Simulation summary

r2SCAN+rVV10 run on GaGeSbSe (P3m1, #156) finished: effective mass of electrons = 0.18 m₀
PET-OMat-S (machine-learned potential) run on CoErZn (Imma, #74) (remark: without LO-TO splitting) finished: top zone-centre optical mode = 254 cm^-1
DFT-PBEsol run on Au4La (I4/mmm, #139) finished: c33 = 154.9 GPa, c44 = 15.82 GPa, ν (Hill average) = 0.417, polycrystalline longitudinal elastic wave velocity vl = 3.118 km s⁻¹, polycrystalline transverse sound velocity = 1.176 km s⁻¹, θD^el = 144.2 K
hybrid DFT (HSE06) run on potassium bismuth sulfide (R3m, #160) finished: average volume per atom = 27.4 Å³ per atom [experiment: KBiS2 (R-3m): volume = 27.18 Å³/atom (293 K, diffraction)]
DFT (LDA) run on Ba2O6TaZr (Fm-3m, #225) finished: average volume per atom = 13.8 Å³ per atom
optB86b-vdW run on Ru2RhCo (P2/m) (remark: doubtful: the average over energy may be far from the value at the Fermi level itself, and can even change the other way) finished: density of electronic states g(E) within roughly 0.2 eV on either side of the Fermi level = 1.217 states/eV per atom
DFT (r2SCAN) run on B6V2W (P6/mmm, #191) finished: basal-plane resistivity due to electron-phonon scattering at room temperature = 23.01 micro-ohm cm, phonon resistivity ρph parallel to c at room temperature = 16.10 micro-ohm cm, λe-ph = 0.825, mean free path of electrons at room temperature = 3.997 nm
BEEF-vdW run on Mo2Sn3Sb (Fmm2) finished: enthalpy of formation = 0.05 eV atom⁻¹
DFT-PBEsol run on AgBCo (P4/nmm, #129), same cell size and shape as MgCoB finished: density of electronic states g(E) within roughly 0.2 eV on either side of the Fermi level = 0.480 states/eV per atom, polarization-averaged intraband plasma energy = 4.734 eV, basal-plane Drude plasma energy ħω_p = 4.728 eV, intraband plasma frequency ωp (E ∥ c) = 4.745 eV, (ρλ)_avg over directions = 10.60 10⁻¹⁶ Ω m², resistivity–mean free path product in the basal plane = 10.76 10⁻¹⁶ Ω m²
optB88-vdW run on As2BaCu2Sr (P-3m1, #164) finished: enthalpy of formation = -0.86 eV atom⁻¹
SG4 run on AuBaH3 (R3m, #160) finished: θD^el = 187.5 K
DFT-PBEsol run on La3YSb2Se2 (Pm) finished: average volume per atom = 29.2 Å³ per atom
DFT-PBEsol run on Cu3Ge (I4/mmm) finished: basal-plane resistivity due to electron-phonon scattering at room temperature = 6.456 micro-ohm cm, phonon resistivity ρph parallel to c at room temperature = 9.697 micro-ohm cm, λe-ph = 0.283, mean free path of electrons at room temperature = 13.59 nm
DFT (r2SCAN) run on ScZn5 (F-43m), on the lattice of ScCu5 (remark: without LO-TO splitting) finished: top zone-centre optical mode = 389 cm^-1
DFT-PBEsol run on Sr4Se2BrCl3 (Cm), on the lattice of Sr4Te2BrCl3 (remark: without LO-TO splitting) finished: top zone-centre optical mode = 173 cm^-1
PET-OMAD-S (machine-learned potential) run on AlCu4GeScTi (P4/mmm, #123) finished: average volume per atom = 13.8 Å³ per atom
M06 run on InPS3 (Immm, #71) (remark: doubtful: the run may have ended in a false, metastable or unconverged electronic or spin state) finished: theoretical electronic band gap = 3.16 eV
LDA (VWN) run on PtRuScZr (F-43m, #216), (001) biaxial strain, ε = -1% finished: density of electronic states g(E) within roughly 0.2 eV on either side of the Fermi level = 0.721 states/eV per atom, Fermi velocity averaged over the Fermi surface = 4.405 10⁵ m/s
HISS run on MnFeZn4 (P4/mmm), +1.6% uniaxial strain along [100] finished: net magnetic moment μ = 1.19 μB per atom
SevenNet-l3i5 (machine-learned potential) run on CsIrO2 (P-3m1, #164) finished: c44 = 15.55 GPa, ν (Hill average) = 0.366
WC run on MgAl2GeN4 (I-42m) (remark: doubtful: it includes the strain energy of another functional's geometry) finished: enthalpy of formation = -1.03 eV atom⁻¹
SevenNet-0 (machine-learned potential) run on AlKO8Se2 (C2/m, #12) finished: bulk modulus B0 = 33 GPa
DFT (r2SCAN) run on As2LaNi2Zn (P-3m1, #164), same cell size and shape as MgLaNi2As2 finished: intrinsic resistivity at 300 K = 87.9 micro-ohm cm
DFT-PBEsol run on gallium nitride, biaxially strained by +3% in the (11-20) plane, cell otherwise fixed finished: theoretical electronic band gap = 1.34 eV [experiment: unstrained GaN (wurtzite, P63mc): band gap = 3.39 eV (298 K)]
r2SCAN+rVV10 run on AgMg2AlO4 (I-42m) finished: average volume per atom = 12.1 Å³ per atom
hybrid DFT (HSE06) run on ZrPt4Sn (F-43m), on the lattice of ZrNi4Sn finished: frequency of the lowest Γ-point optical mode (negative values denote imaginary frequencies) = -119.3 cm^-1
hybrid DFT (HSE06) run on NiTaTi2 (P4/mmm, #123) finished: theoretical electronic band gap = 0.00 eV
DD-RSH-CAM run on Mg2CdZnS4 (Amm2) finished: theoretical minimum direct band gap = 4.107 eV
r2SCAN+D3(BJ) run on PF5 (P63/mmc) finished: theoretical electronic band gap = 8.56 eV
HSE06+D3(BJ) run on I6SnSr2 (C2/m, #12) finished: frequency of the lowest Γ-point optical mode (negative values denote imaginary frequencies) = 17.83 cm^-1
DFT-PBEsol run on B3GaN4 (P-43m, #215) finished: relative permittivity εr (electronic contribution, averaged over directions) = 4.994, directionally averaged long-wavelength refractive index = 2.235, birefringence n∥ − n⊥ relative to the optic axis = 0.000
DFT-PBEsol run on GeNaP (P3m1, #156) finished: effective mass of electrons = 0.25 m₀